## CuRhRuNb (P4mm)
PET-OMat-S (machine-learned potential) results
bulk modulus: 209 GPa

## Na (Im3̄m), under 2 GPa
PBEsol results
bulk modulus: 15 GPa
measured: Na (bcc, Im-3m) at ambient pressure: bulk modulus 6.815 GPa

## Mo₂Ti (P3̄m1)
r2SCAN results
bulk modulus: 208 GPa

## B2 LaMg
PBEsol results
bulk modulus: 37 GPa

## TiMoN₂ (R3m)
PET-MAD-S 1.6 (machine-learned potential) results
bulk modulus: 216 GPa

## matlockite PbFCl
PBEsol results
bulk modulus: 58 GPa

## zinc-blende BP, under 5 GPa
PBEsol results
bulk modulus: 188 GPa
measured: BP (zinc blende, F-43m) at ambient pressure: bulk modulus 173 GPa (elastic measurements)

## W₂TaNb (P4/mmm)
PET-OMAD-S (machine-learned potential) results
bulk modulus: 224 GPa

## wurtzite InAs (P63mc)
PET-OMAD-S (machine-learned potential) results
bulk modulus: 52 GPa
measured: InAs (4-coordinated, F-43m): bulk modulus 59.2 GPa

## Cd₃ZnSe₄ (P4̄3m)
PET-OMAD-S (machine-learned potential) results
bulk modulus: 54 GPa

## MgGeN₂ (P3m1)
r2SCAN results
bulk modulus: 149 GPa

## hexagonal K₃Sb
PET-OMAD-S (machine-learned potential) results
bulk modulus: 12 GPa